First-principles data

GFN1-xTB (tight binding) run on open-framework Si (Si24) finished: V/N = 23.7 Å³/atom; vs experiment: Si (Fd-3m): volume = 20.02 Å³/atom (298 K, diffraction)
vdW-DF3-opt2 run on LaSeBr (P4/nmm) finished: V/N = 27.2 Å³/atom
DFT-r2SCAN run on Cu₄SiGeTe₆ (Cm) finished: V/N = 26.4 Å³/atom
PET-MAD-S 1.6 (machine-learned potential) run on TiAg₂In₄ (P4/mmm) finished: V/N = 21.2 Å³/atom
PET-MAD-S 1.6 (machine-learned potential) run on FrCsAgGaF₆ (F-43m) finished: V/N = 17.5 Å³/atom
r²SCAN+SOC run on Zr₂Ni₂Sn (Cmmm) finished: V/N = 17.5 Å³/atom; vs experiment: Zr2Ni2Sn (P4/mbm): volume = 17.05 Å³/atom (diffraction)
DFT (LDA) run on KTlS (P3m1) finished: V/N = 29.1 Å³/atom
mBEEF run on La₂SnSe (P4/mmm) finished: V/N = 31.9 Å³/atom
r²SCAN+SOC run on ZrTiTa₄Mo₆ (C2/m) finished: V/N = 16.8 Å³/atom
PET-OMat-S (machine-learned potential) run on Pt2AgIn (P4/mmm) finished: V/N = 17.1 Å³/atom
DFT-r2SCAN run on CaCuAsN (P4/nmm) finished: V/N = 15.7 Å³/atom
N12 run on Ca₂MgO₃ (P-3m1) finished: V/N = 11.9 Å³/atom
HISS run on TaW₃Mo₄ (Pmmm) finished: V/N = 15.7 Å³/atom
DFT (LDA) run on SnGe₃ (Cm) finished: V/N = 24.5 Å³/atom
DFT-r2SCAN run on AgCdCl₃ (C2/m) finished: V/N = 24.8 Å³/atom
HISS run on Sc₄Sb₃Se (Cmmm) finished: V/N = 24.0 Å³/atom